Simulation summary

At the PET-MAD-S 1.6 (machine-learned potential) level, ordered ZnS₀.₈Se₀.₂ [No. 160] shows a heat of formation of -0.99 eV per atom.
According to CHGNet 0.3.0 (machine-learned potential), strontium titanium trioxide [No. 194] (+2.4% biaxial strain in the (0001) plane) has a cell volume per atom of 13.1 Å³ per atom. Experiment gives unstrained SrTiO3 (Pm-3m) a volume of 11.85 Å³/atom (diffraction).
At the HSE06@PBE level, Rb₂Ge₂Br₃I₃ [No. 8] (on the lattice of Cs2Ge2Br3I3) shows a theoretical band-gap energy of 0.86 eV.
According to DFT (PBE), CdPd₅As [No. 123] (-1.5% uniaxial strain along [001]) has an average transverse strain of 0.545 %.